First-principles data

Crystal  Symmetry  Case  Theory  Remark  Result  experimental value
Pb2ZrTiO6 (PZT 50/50)  R3m, no. 160  -  PBEsol  -  calculated E_g 2.6 eV  -
cubic perovskite barium stannate  -  initial space group: Pm-3m  GW (G₀W₀@PBE)  -  calculated E_g 2.1 eV  band gap = 3.0 eV (cubic perovskite, indirect, approximate)
In3AsSb2  I-4m2, no. 119  -  PBE+D3  doubtful  Hill-averaged shear modulus G_H 20.41 GPa; E_VRH 53.04 GPa; elastic stiffness c11 75.84 GPa; elastic stiffness c12 21.82 GPa; elastic stiffness c13 34.90 GPa; elastic stiffness c33 61.42 GPa  -
zinc-blende aluminum phosphide  F-43m, no. 216  uniaxially strained by +0.8% along [110]  r2SCAN  -  softest optical mode frequency at q = 0 (negative if unstable) 436.0 1/cm; average electronic part of the relative permittivity 7.330; direction-averaged n(0) 2.708  unstrained AlP (sphalerite, F-43m): electronic permittivity = 7.5 (derived from refractive index measurements); unstrained AlP (zincblende, F-43m): refractive index = 3 (298 K)
WSb2  C2/m  -  r2SCAN  -  density ρ 10.98 g/cm^3; mean distance to the closest neighbouring atom 2.791 angstrom; unit-cell edge length a 10.04 angstrom; lattice constant b 3.609 angstrom; unit-cell edge length c 8.229 angstrom; angle between the a and c axes of the conventional cell 119.9 degrees  -
Cu  Fm-3m  -  r2SCAN  -  density of states within about 0.2 eV of the Fermi energy 0.283 states/eV per atom; mean Fermi velocity ⟨v_F⟩ 11.53 10⁵ m/s  -
HfTi2Cr2N5  R3m, no. 160  -  LDA  doubtful: it includes the strain energy of another functional's geometry  formation energy from the elements -1.5 eV atom⁻¹  -
PtPbCSn  P3m1  -  rev-vdW-DF2  -  density of states within about 0.2 eV of the Fermi energy 0.495 states/eV per atom  -
Hf2GeSiO8  I-4m2, no. 119  at the lattice parameters of Hf2SnSiO8  PBE0@PBE  -  calculated direct band gap 6.919 eV  -
NiPdIn2  C2/m, no. 12  at the lattice parameters of NiAuIn2  PBEsol  -  mean distance to the closest neighbouring atom 2.670 angstrom; average Pd-site bond length (10 nearest neighbors) 2.758 angstrom  -
BiCoS3  P4mm, no. 99  uniaxially strained by -2% along [001]  PBEsol  -  density of states within about 0.2 eV of the Fermi energy 0.828 states/eV per atom; longitudinal stress in uniaxial tension (+) or compression (−) -0.259 GPa  -
Cu2CoGa  Fm-3m, no. 225  -  PBEsol  -  net spin moment 0.2 Bohr magnetons per atom  -
Mg2GeSiO6  R3  -  SevenNet-0+D3(BJ) (machine-learned potential)  -  volume 9 Å^3/atom  -
K5Fe2VO6  I-42d, no. 122  -  PBE+U  -  volume 19 Å^3/atom  -
NaLiTaNbO6  R3, no. 146  -  vdW-DF-cx  -  volume 11 Å^3/atom  -
Ca6ZrO8  Fm-3m, no. 225  -  CHGNet 0.3.0 (machine-learned potential)  -  volume 15 Å^3/atom  -
ScBiFe2O6  R3, no. 146  -  PBEsol  -  net spin moment 0.6 Bohr magnetons per atom  -
TiO2  Fd-3m  +2.25% biaxial strain in the (001) plane  LDA  -  softest optical mode frequency at q = 0 (negative if unstable) 54.53 1/cm; average electronic part of the relative permittivity 3.263; direction-averaged n(0) 1.806; linear birefringence (e-ray index minus o-ray index) -0.056  unstrained TiO2 (anatase, I41/amd): refractive index = 2.52 (mean index); unstrained TiO2 (phase not stated): size of the birefringence = 0.287 (single crystal); unstrained TiO2 (rutile, P42/mnm): electronic permittivity = 7.37 (weighted mean over directions)
CdCl2 (cadmium chloride)  P6_3mc, no. 186  -  HSE06  -  calculated E_g 4.9 eV  CdCl2 (R-3m): band gap = 6.4 eV (single crystal, near-normal-incidence reflectance)
TiCoAl2  R-3m, no. 166  -  PBE  -  unit-cell edge length a 2.798 angstrom; unit-cell edge length c 25.76 angstrom; density ρ 4.584 g/cm^3; mean distance to the closest neighbouring atom 2.570 angstrom  -
MnFeNi6  P4/mmm  +1.5% biaxial strain in the (001) plane, other dimensions held  MEAM (force field)  -  E(ε) − E(0) 6.040 meV atom⁻¹; average in-plane stress (σ_xx + σ_yy)/2 (tensile > 0) 5.515 GPa  -
Ca3BN2Br3  R32, no. 155  under biaxial strain of +2% in the (0001) plane  LDA  -  calculated direct band gap 3.274 eV  -
SiGe  Pm  -1% uniaxial strain along [001]  Tersoff (force field)  -  E(ε) − E(0) 0.958 meV atom⁻¹; longitudinal stress in uniaxial tension (+) or compression (−) -1.435 GPa  -
ordered W0.5Mo0.5Se2  P-6m2, no. 187  (0001) biaxial strain, ε_∥ = +3.6%, ε_⊥ = 0  r2SCAN+rVV10  -  E(ε) − E(0) 37.55 meV atom⁻¹; average in-plane stress (σ_xx + σ_yy)/2 (tensile > 0) 7.525 GPa  -
TiSiO4 (titanium orthosilicate)  Cmmm, no. 65  -  PBE  -  hole conductivity effective mass (directional harmonic mean) 1.820 m_0  -
PbSiGe2  R3m, no. 160  -  PET-OMat-S (machine-learned potential)  without LO-TO splitting  highest phonon wavenumber at q = 0 (without LO–TO splitting) 347 1/cm  -
HfTiMoN3  P3m1, no. 156  -  PBE  -  density ρ 9.602 g/cm^3; mean distance to the closest neighbouring atom 2.172 angstrom; unit-cell edge length a 3.108 angstrom; unit-cell edge length c 7.533 angstrom; average Mo-site bond length (6 nearest neighbors) 2.202 angstrom  -
MgZnNI  R3m, no. 160  -  LDA  doubtful: it includes the strain energy of another functional's geometry  formation energy from the elements -0.5 eV atom⁻¹  -
YSc6InN8  Cmmm, no. 65  under biaxial strain of +1.5% in the (001) plane  PBE  -  average electron effective mass 0.27 m_0  -
ThB12 (thorium dodecaboride)  Fm-3m, no. 225  at 2.5 GPa  r2SCAN  -  volume 8 Å^3/atom  -
Re6SnGeC2  P4/mmm, no. 123  -  RPBE  doubtful: it includes the strain energy of another functional's geometry  formation energy from the elements 0.5 eV atom⁻¹  -
ScCu2GaO4  P-3m1, no. 164  -  PBEsol  without LO-TO splitting  highest phonon wavenumber at q = 0 (without LO–TO splitting) 744 1/cm  -